First-principles data

| Compound | Symmetry | Case | measured | Functional | Remark | Result |
|---|---|---|---|---|---|---|
| VCu2Al | Fm-3m | - | - | PET-OMat-S (machine-learned potential) | - | volume 13.1 Å³/atom |
| rhombohedral GeAs2Te4 | R-3m | (0001) in-plane biaxial strain of +1.2% | - | DFT-LDA | - | lowest optical phonon at the zone centre (negative if imaginary) -53.71 cm⁻¹ |
| monoclinic SrAl4S7 | C2/c | under uniaxial strain of -1% in the [010] direction | - | GGA-PBEsol | - | lowest optical phonon at the zone centre (negative if imaginary) 29.44 cm⁻¹; mean electronic relative permittivity 4.665; long-wavelength refractive index (mean over directions) 2.160 |
| Ga2PAs | P3m1 | +1% biaxial strain in the (0001) plane | GaP0.5As0.5 (alloy, F-43m): electron mobility = 250 cm²/(V s) (single crystal, film, 1.5e+17 carriers per cm³, 300 K, epitaxial, n-type, Se, Te or Sn doped) | PBEsol on HSE06 bands+SOC | - | electron mobility at 300 K (mean over directions) 1269 cm²/(V s); electron mobility at 300 K (in the strained plane, on average) 1724 cm²/(V s); electron mobility at 300 K (normal to the strained plane) 360.7 cm²/(V s); hole mobility at 300 K (mean over directions) 461.9 cm²/(V s); hole mobility at 300 K (in the strained plane, on average) 593.1 cm²/(V s); hole mobility at 300 K (normal to the strained plane) 199.6 cm²/(V s) |
| monoclinic Ag4ZrTe3S | Cm | - | - | HSE06 hybrid DFT | - | energy of formation -0.52 eV/atom |
| rhombohedral YAlO3 | R-3 | - | YAlO3 (perovskite, Pnma): formation enthalpy = -1813.4 kJ/mol (298 K) | DFT-LDA | - | energy of formation -3.62 eV/atom |
| orthorhombic CdZn3S4 | Amm2 | (001) in-plane biaxial strain of +1.6% | - | PET-MAD-S 1.6 (machine-learned potential) | - | volume 21.2 Å³/atom |
| B2 TiCo | Pm-3m | +2.25% shear strain between [001] and [110] | - | r2SCAN meta-GGA | - | mean distance to the nearest neighbour 2.559 Å; shortest distance from Co to its first shell of neighbours 2.559 Å; longest distance from Co to its first shell of neighbours 2.614 Å |
| Nb3VSi2C2 | P3m1 | - | - | r2SCAN meta-GGA | - | volume 13.3 Å³/atom |
| In3AlO6 | P-6m2 | - | - | GW (G₀W₀@HSE06) | - | calculated smallest direct gap 3.761 eV |
| GaIn6Sb2As5 | R3m | - | - | r2SCAN meta-GGA | - | density 5.521 g/cm³; mean distance to the nearest neighbour 2.649 Å; lattice constant a 4.369 Å; lattice constant c 75.14 Å; mean distance from the Sb site to its 4 nearest neighbours 2.752 Å |
| tetragonal Mn2As | P4/nmm | under uniaxial strain of +1% in the [100] direction | unstrained Mn2As (tetragonal, P4/nmm): ordered moment = 3.5 μB (for Mn, 290 K, Mn II site) | r2SCAN meta-GGA | - | density of states within about 0.2 eV of the Fermi level 0.518 states/eV per atom; spin polarisation near the Fermi level -9.07 %; largest spin moment on one atom 4.018 μB |
| LaSeCl | F-43m | - | - | TASK | - | onset of strong absorption (10 per μm) 4.232 eV; reflectance at 589 nm 14.10 %; refractive index at 589 nm 2.202; extinction coefficient at 589 nm 0.000; refractive index at 193 nm 2.445; extinction coefficient at 193 nm 1.116 |
| orthorhombic Ta2C | Pnnm | - | Ta2C (hexagonal): band gap = 0 eV (metallic, no gap) | r2SCAN+D3(BJ)+SOC | - | calculated band gap 0.00 eV |
| orthorhombic TiMo3 | Immm | - | - | GGA-PBEsol | - | electron-phonon coupling constant λ 0.306; electrons' mean free path at 300 K 11.40 nm |
| Lu2CS | P63/mmc | - | - | r2SCAN meta-GGA | doubtful: the gap is so narrow that the bands may be crossed or inverted | calculated smallest direct gap 0.588 eV |
| orthorhombic Ta3Ru | Immm | - | - | r2SCAN meta-GGA | - | density 15.95 g/cm³; mean distance to the nearest neighbour 2.770 Å; lattice constant a 3.196 Å; lattice constant b 4.535 Å; lattice constant c 9.250 Å; mean distance from the Ta site to its 8 nearest neighbours 2.800 Å |
| hexagonal SrCo2Al9 | P6/mmm | - | band gap = 0 eV (a metal, no gap) | HSE06 hybrid DFT | - | calculated band gap 0.00 eV |
| LuAlSi2O7 | C2 | - | - | GGA-PBEsol | - | mean electron mass 0.45 m_e |
| tetragonal BaCaAsF | P4/nmm | - | - | r2SCAN meta-GGA | - | calculated band gap 1.79 eV |
| hexagonal TiRhGa | P63/mmc | - | - | r2SCAN meta-GGA | - | resistivity times mean free path, ρλ (along c) 7.904 10⁻¹⁶ Ω m² |
| trigonal HfNb3V2N6 | P3m1 | - | - | HSE06 hybrid DFT | - | calculated band gap 0.00 eV |
| monoclinic Ag2GeTe3 | Cm | - | - | r2SCAN meta-GGA | - | lattice constant a 7.784 Å; lattice constant b 13.23 Å; lattice constant c 4.467 Å; density 5.916 g/cm³; mean distance to the nearest neighbour 2.666 Å; mean distance from Ge to its 4 nearest neighbours 2.661 Å |
| cubic MnCo2Al | Fm-3m | - | - | HSE06 hybrid DFT | - | spin polarisation near the Fermi level -40.49 %; largest spin moment on one atom 3.948 μB |
| tetragonal AlN | P42/mnm | - | AlN (P63mc): volume = 10.43 Å³/atom (diffraction) | r2SCAN meta-GGA | - | volume 10.8 Å³/atom |
| orthorhombic TiMo | Cmmm | - | - | r2SCAN meta-GGA | - | volume 15.9 Å³/atom |
| trigonal RbSnInBr6 | P312 | - | - | HISS | - | elastic constant C44 4.67 GPa; highest zone-centre vibration of the computed cell 179.9 cm⁻¹; Poisson's ratio (Hill average) 0.368; longitudinal speed of sound in a polycrystal 2.058 km/s; transverse speed of sound in a polycrystal 0.940 km/s; elastic Debye temperature 92.61 K |
| hexagonal Sc2CAs | P63/mmc | - | - | HSE06 hybrid DFT | - | energy of formation -0.99 eV/atom |
| tetragonal Li2LaGaO4 | I-42m | - | - | HSEsol | - | lowest optical phonon at the zone centre (negative if imaginary) 173.1 cm⁻¹ |
| trigonal TaNbSi2C4 | P3m1 | (10-10) biaxial strain, ε∥ = -4.5%, ε⊥ = 0 | - | PET-OMat-S (machine-learned potential) | - | energy relative to the unstrained cell 79.27 meV/atom; mean in-plane stress, positive in tension -25.14 GPa |
| cubic Au | Fm-3m | under uniaxial strain of +2% in the [110] direction | - | WC | doubtful | energy relative to the unstrained cell 1.947 meV/atom |
| trigonal Si3C | P3m1 | P = 15 GPa | - | r2SCAN meta-GGA | - | density 3.070 g/cm³; mean distance to the nearest neighbour 1.962 Å; shortest distance from Si to its first shell of neighbours 1.860 Å; longest distance from Si to its first shell of neighbours 2.269 Å |